Q: What does PBE+D3 give for CuGa₂SiN₄ (#187)?
A: The calculated band gap is 0.00 eV.

Task: estimate the DFT (PBEsol) result for Zr₂SiN₄ (#6).
Answer: calculated band gap 1.93 eV

Measurements on Nb (Im-3m) find a longitudinal speed of sound of 5100 m/s (bcc, 293 K), a transverse speed of sound of 2.09 km/s and a Debye temperature of 275 K (compiled low-temperature limit).
Q: What does GFN1-xTB (tight binding) give for Nb?
A: The longitudinal speed of sound in a polycrystal is 4.270 km/s, the transverse speed of sound in a polycrystal is 2.090 km/s and the elastic Debye temperature is 261.5 K.

Q: What does DFT (PBE) give for inverse spinel MgGa₂O₄ (#74) (uniaxial strain ∥ [010]: -0.8%)?
A: The volume is 10.5 Å³ per atom.

Task: estimate the DFT (PBEsol) result for Bi2FeAlO6 (R3) (-2% biaxial strain in the (0001) plane) (remark: not the ground state).
Answer: net magnetic moment 0.50 μB per atom

Q: What does SevenNet-0 (machine-learned potential) give for NiCuAl2 (P4/mmm) (remark: doubtful: it relaxed to a cell whose proportions differ from the given one's by over 8%; without LO-TO splitting)?
A: The highest zone-center phonon frequency is 304 cm⁻¹.

Task: estimate the MACE-MPA-0 (machine-learned potential) result for LiMg₂Ga (#225).
Answer: shear modulus (Hill average) 17.14 GPa, Young's modulus (Hill average) 43.71 GPa, elastic constant C11 39.04 GPa, elastic constant C12 29.08 GPa, elastic constant C44 36.58 GPa and Poisson's ratio (Hill average) 0.275

In experiments on ScN (Fm-3m), the band gap is 1.2 eV (rock salt, ARPES).
Task: estimate the r2SCANh result for rock-salt ScN.
Answer: calculated band gap 0.94 eV

Q: What does HSE06 hybrid DFT give for scheelite SrWO₄ (external pressure of 2 GPa)?
A: The calculated smallest direct gap is 5.852 eV.

Q: What does PET-OMat-S (machine-learned potential) give for Ti₂NbTaSi₄ (#47)?
A: The shear modulus (Hill average) is 56.74 GPa and the Young's modulus (Hill average) is 150.6 GPa.

Q: What does DFT (PBE) give for Ta2Si (I4/mcm) (+2% biaxial strain in the (100) plane) (remark: without LO-TO splitting)?
A: The highest zone-center phonon frequency is 400 cm⁻¹.

Task: estimate the HSEsol result for a two-dimensional crystal of NdLaI₄ (remark: doubtful: this k-mesh is coarse for a metal).
Answer: work function 3.92 eV

Task: estimate the GFN1-xTB (tight binding) result for Sn3Si7 (R3m) (-2.4% biaxial strain in the (0001) plane, other dimensions held).
Answer: energy relative to the unstrained cell 15.46 meV/atom and mean in-plane stress, positive in tension -4.415 GPa

Q: What does DFT (PBEsol) give for a two-dimensional crystal of Ba₃SO₆?
A: The ionization potential is 4.47 eV.

Q: What does PET-OMAD-S (machine-learned potential) give for Nb₂Ti₃W₃N₈ (#156) (+2% biaxial strain parallel to (0001))?
A: The volume is 10.3 Å³ per atom.

Task: estimate the DFT (PBEsol) result for Ni₂InSn (#225).
Answer: density of states within about 0.2 eV of the Fermi level 0.342 states/eV per atom and mean Fermi velocity 7.701 10⁵ m/s

Q: What does DFT (PBEsol) give for Hf₂SnGeO₈ (#71) (uniaxial strain ∥ [100]: +2.4%) (remark: without LO-TO splitting)?
A: The highest zone-center phonon frequency is 779 cm⁻¹.

Experimentally, Ta (Im-3m) at ambient pressure has a volume of 18.01 Å³/atom (diffraction).
Q: What does DFT (PBE) give for body-centered cubic Ta (external pressure of 4 GPa)?
A: The volume is 17.9 Å³ per atom.

Q: What does DFT-LDA give for RhPtAl₂ (#123)?
A: The density of states within about 0.2 eV of the Fermi level is 0.397 states/eV per atom and the mean Fermi velocity is 6.249 10⁵ m/s.

Task: estimate the r2SCAN meta-GGA result for Sn2FeNbO6 (P4/mmm).
Answer: density of states within about 0.2 eV of the Fermi level 0.107 states/eV per atom, spin polarisation near the Fermi level -27.95 % and largest spin moment on one atom 3.982 μB

Task: estimate the revPBE+D3(BJ) result for Al₂PAs (#160).
Answer: calculated smallest direct gap 2.308 eV

Q: What does DFT (PBE) give for Cs2NaFeF6 (Fm-3m)?
A: The calculated band gap is 1.75 eV.

Experiment gives Ge2N2O (Cmc21) a = 9.312, b = 5.755, c = 5.105 Å (diffraction, on the paper's own axes).
Q: What does DFT (PBE) give for Ge2N2O (Cmc21)?
A: The lattice constant a is 9.459 Å, the lattice constant b is 5.850 Å, the lattice constant c is 5.193 Å, the density is 4.375 g/cm³, the mean distance to the nearest neighbour is 1.816 Å and the shortest distance from O to its first shell of neighbours is 1.793 Å.

Q: What does r2SCAN meta-GGA give for Ge₂SSe₃ (#5) (+1.6% strain along [001], no Poisson relaxation)?
A: The lowest optical phonon at the zone centre (negative if imaginary) is 58.47 cm⁻¹, the mean electronic relative permittivity is 6.117 and the long-wavelength refractive index (mean over directions) is 2.473.

Q: What does DFT (PBEsol) give for Ta2NbAl6 (C222)?
A: The volume is 16.5 Å³ per atom.

Experimentally, unstrained Cu3NbS4 (P-43m) has a highest zone-centre phonon of 440 cm⁻¹ (infrared reflectivity).
Q: What does DFT (PBEsol) give for sulvanite Cu₃NbS₄ (uniaxial strain ∥ [001]: +2%) (remark: without LO-TO splitting)?
A: The highest zone-center phonon frequency is 431 cm⁻¹.

Measurements on unstrained CdO (Fm-3m) find a volume of 12.94 Å³/atom (diffraction).
Q: What does DFT (PBEsol) give for wurtzite CdO (+3% biaxial strain parallel to (112̄0))?
A: The volume is 16.6 Å³ per atom.

Q: What does SCAN give for K3RbSeTe4 (R3m)?
A: The calculated band gap is 0.99 eV.

In experiments on LaAlGe (I41md), the volume is 23.23 Å³/atom (diffraction).
Q: What does r2SCAN meta-GGA give for LaAlGe (I41md)?
A: The volume is 23.5 Å³ per atom.

Task: estimate the DFT (PBEsol) result for a two-dimensional crystal of Zr₃Cl₄F₂ (uniaxially strained in-plane by +1.5%, normal to a shortest lattice vector, remaining dimensions unchanged).
Answer: ionization potential 4.05 eV

Q: What does r2SCAN meta-GGA give for PtCo₃Si₄ (#38) (+1.5% biaxial strain parallel to (010))?
A: The density of states within about 0.2 eV of the Fermi level is 0.310 states/eV per atom, the spin polarisation near the Fermi level is -38.76 % and the largest spin moment on one atom is 0.793 μB.

Q: What does PET-MAD-S 1.6 (machine-learned potential) give for InGaP2 (P3m1)?
A: The formation energy is -0.40 eV per atom.